Computed values

1. SiC in Imm2: GFN1-xTB (tight binding) atomic volume 12.1 Å³/atom [measured: SiC (R3m): volume 10.36 Å³/atom (diffraction)]